DFT results

Task: estimate the r²SCAN result for InTa3N4 [Pm-3m].
Answer: ratio of the second-largest to the largest principal plasma energy 1, solar absorptance of a flat surface 14 %, T_vis (daylight, 10 nm thick film) 48 %, quasi-static Q_LSPR (−ε_1/ε_2) at 800 nm 3.86, spectral reflectance at 800 nm 92 % and polarised reflectance contrast ΔR at 800 nm 0 points

Q: What does strained cells' levels (r2SCAN, without spin-orbit coupling) give for rhombohedral lutetium bismuth telluride LuBiTe₃ [No. 160]?
A: The deformation potential E_def of the valence band is 3.8 eV.

Task: estimate the HSE06 result for rhombohedral MgGe(BO₃)₂ [No. 148].
Answer: largest principal value of the lattice thermal conductivity tensor at room temperature (HSE06, phonon BTE) 20.46 W m⁻¹ K⁻¹

Q: What does AMSET without the carriers' screening of phonons (r2SCAN's bands fitted to HSE06's, with spin-orbit coupling) give for Bi3AsSe3 [P21/m]?
A: The thermoelectric power from AMSET for 10¹⁹ holes/cm³ at 600 K is 238 uV/K, the inverse hole lifetime due to polar phonons in the impurity-free crystal at 600 K is 144.6 per ps, the fraction of hole scattering due to polar phonons in the pure crystal at 600 K is 92 % and the hole conductivity σ_p from AMSET (10¹⁹ holes/cm³, 600 K) is 37 S/cm.

Task: estimate the Boltzmann equation in the hybrid HSE06 result for ZnNi9O10 [P-1].
Answer: mean relative phonon linewidth at room temperature (BTE, HSE06) 2.00 %

Task: estimate the HSE06 result for tetragonal lithium mercury vanadium oxide LiHgVO₄ [No. 113].
Answer: calculated min. direct gap 4.02 eV

Q: What does r²SCAN give for the (110) surface of Fe2C [Pnnm]?
A: The surface energy per unit area is 2.01 J/m^2.

Task: estimate the phonons alone in PBEsol, with the spins held in order, at 300 K result for trigonal iron aluminum boride Fe₁₀Al₆B [No. 162].
Answer: electron MFP for e-ph scattering ℓ_e-ph(300 K) 7.5 nm and ρ_ph(300 K) 39.74 micro-ohm cm

Task: estimate the r2SCAN, from the optical spectrum result for monoclinic tungsten phosphide W₂P₃ [No. 12].
Answer: plasma frequency of the conduction electrons 2.89 eV

Task: estimate the r²SCAN result for rhombohedral Ca-Cu-Ga compound Ca₂Cu₃Ga₆ [No. 167].
Answer: magnetization M 0.00 μB per atom

Q: What does r2SCAN, without spin-orbit coupling, at 300 K give for Ruddlesden-Popper Ba₂ZrO₄?
A: The electron effective mass for density of states calculations is 1.42 m0 and the DOS effective mass m_d* for holes is 5.50 m0.

Q: What does phonons at Γ and the response to a field (r2SCAN) give for orthorhombic SrAg₂GeS₄ [No. 23]?
A: The DC dielectric constant specified in the AMSET settings is 13.1 and the effective PO phonon energy ħω_PO is 22 meV.

Q: What does r²SCAN give for the (010) surface of Mg4Te3S [Pmm2]?
A: The surface energy per unit area is 0.40 J/m^2.

Q: What does r²SCAN give for hexagonal dipotassium ditelluride [No. 194]?
A: The lattice thermal conductivity κ_a at room temperature from r2SCAN BTE calculations is 0.64 W m⁻¹ K⁻¹, the phonon thermal conductivity along b at room temperature from r²SCAN Boltzmann transport calculations is 0.64 W m⁻¹ K⁻¹, the r2SCAN BTE lattice thermal conductivity along c at room temperature is 0.40 W m⁻¹ K⁻¹, the κ-weighted median phonon MFP (r2SCAN, BTE, 300 K) is 8.2 nm, the isotropic average of the lattice thermal conductivity tensor at room temperature without isotopic disorder (phonon Boltzmann equation, r2SCAN meta-GGA) is 0.56 W m⁻¹ K⁻¹ and the proportion of heat-carrying phonon scattering due to four-phonon interactions in an r2SCAN BTE calculation at room temperature is 14.6 %.

Task: estimate the r2SCAN+U result for monoclinic strontium vanadium oxide SrV₃O₈ [No. 15].
Answer: incompressibility 67 GPa

Q: What does r2SCAN+rVV10 give for magnesite (MgCO3) [R-3c]?
A: The incompressibility is 122 GPa.
Experimentally, MgCO3 (R-3c) has a bulk modulus of 103 GPa (calcite structure, powder, 300 K, high-pressure synchrotron XRD).

Task: estimate the the Boltzmann equation for a metal (on r2SCAN's electron-phonon coupling, with PBEsol's spin-orbit correction) result for tetragonal hafnium molybdenum boride HfMo₂B₂ [No. 127].
Answer: conduction-electron mean free path at room temperature calculated with r2SCAN plus any correction for spin-orbit interaction 8.4 nm, intrinsic (phonon-limited) resistivity ρ_e-ph at room temperature (r²SCAN plus SOC correction, if any) 32.31 micro-ohm cm, line resistivity at 8 nm linewidth and 300 K (square cross-section, r2SCAN with any spin-orbit coupling correction) 31.1 micro-ohm cm, Drude scattering time τ at room temperature 18.2 fs, resistivity along the most resistive direction divided by that along the least resistive (r²SCAN, any spin-orbit correction included) 2.29 and lowest principal value of ρ_e-ph at room temperature from r2SCAN with any correction for spin-orbit interaction 20.17 micro-ohm cm

Task: estimate the r²SCAN result for Zr2RuGa3 [Pm].
Answer: rigidity modulus 49 GPa and modulus of elasticity in tension 130 GPa

Q: What does r²SCAN give for Ruddlesden-Popper Ba₂RuO₄ (remark: the magnetic order is undecided)?
A: The magnetization M is 0.29 μB per atom.

Q: What does r²SCAN give for orthorhombic tungsten manganese boride WMn₂B₄ (112) [No. 71]?
A: The work function Φ is 4.75 eV.

Q: What does r²SCAN give for orthorhombic cadmium zinc selenide Cd₂ZnSe₃ [No. 36]?
A: The ΔE_f is -0.79 eV/atom.

Task: estimate the r2SCAN+rVV10 result for CdZn3Se4 [P-43m].
Answer: ρ_calc 5.43 g/cc, energy relative to competing phases 13 meV per atom and cohesive energy (E_coh) 2.93 eV/atom

Q: What does HSE06 with spin-orbit coupling where it matters, averaged at 300 K, over all directions give for Ca2Ge [Pnma]?
A: The average hole effective mass (HSE06) is 0.384 m0.

Task: estimate the r2SCAN, of the electrons alone, at long wavelengths result for CuAlTe2 [I-42d].
Answer: optical birefringence 0.008 and RI 2.928
When it is measured, the refractive index is 3.3 (chalcopyrite).